Ag2HfS3 (P31m) by r2SCAN+rVV10 -> heat of formation -0.94 eV per atom
Ag4 O4 Si1 (P4_2/n, #86) by r2SCAN -> magnetic moment 0.00 μ_B/atom
Au1 In1 Zr1 (F-43m, #216) by r2SCAN -> computed min. direct gap 0.77 eV
Ba1 La2 O5 Zn1 (I4/mcm, #140) by HSE06 -> computed Eg 4.66 eV [experimental value: optical gap 4.7 eV (roughly, from a Tauc plot for an indirect gap, at an unstated temperature, by diffuse reflectance, on a powder)]
Ba2 Co2 Re2 Si4 Y1 (I-4m2, #119) by r2SCAN -> highest magnetic moment on any atom 0.78 Bohr magnetons, saturation magnetisation μ_0M_s 0.00 T, modulus of the electron spin polarization P(EF) 0.00 %, energy change from FM to the most stable non-FM ordering -18.7 meV per magnetic atom
Hf2O(AsO4)2 (Cmce), (100) surface by r2SCAN -> surface energy γ 0.58 J/m²
B13 C3 N12 (P-3m1, #164) by HSE06 -> computed Eg 1.63 eV
As2 La4 Rb1 Te3 (R-3m, #166) by r2SCAN -> computed Eg 0.00 eV
Sc2SiO5 (P21/c) by r2SCAN -> mass density 3.71 g/cm3, formation energy ΔEcp relative to the most competing phases 28 meV per atom, cohesive energy Ec 6.91 eV per atom [experimental value: Sc2SiO5 (monoclinic C2/c): density 3.52 g/cm³ (single crystal)]
O5 Ta2 (P4/nmm, #129) by HSE06 -> computed min. direct gap 4.55 eV, computed electronic band gap Eg with SOC included 4.55 eV, mass density 7.39 g/cm3, formation energy ΔEcp relative to the most competing phases 67 meV per atom [experimental value: O5 Ta2 (Amm2): band gap 4.0 eV (powder, diffuse reflectance); O5 Ta2 (orthorhombic): density 8.02 g/cm³ (theoretical density); O5 Ta2 (phase not stated): band gap 4.2 eV (300 K)]
Ag2 O7 Rh2 (111) surface (Fd-3m, #227), slab: large by RPBE -> OH adsorption energy (RPBE) 1.11 eV, OOH adsorption energy (RPBE) 4.00 eV, RPBE adsorption energy difference (OH minus OOH) -2.89 eV
Cu1 N2 O6 (Pbca, #61) by r2SCAN+U -> shear modulus 12 GPa, Young's modulus 33 GPa
Ac1 Ca1 I4 Mg1 P1 (P3m1, #156) by r2SCAN -> average volume per atom 37.8 Å³ per atom
Hf7 N11 Sc1 Ti1 (Cm, #8) by r2SCAN -> heat of formation -1.89 eV per atom
Ba1 Li1 Si2 Th1 Zn1 (P3m1, #156) by r2SCAN (remark: the magnetic order is undecided) -> highest magnetic moment on any atom 0.08 Bohr magnetons, saturation magnetisation μ_0M_s 0.05 T, modulus of the electron spin polarization P(EF) 16 %
In2 Si3 Te1 Zr2 (Pmmm, #47) by r2SCAN+rVV10 -> heat of formation -0.58 eV per atom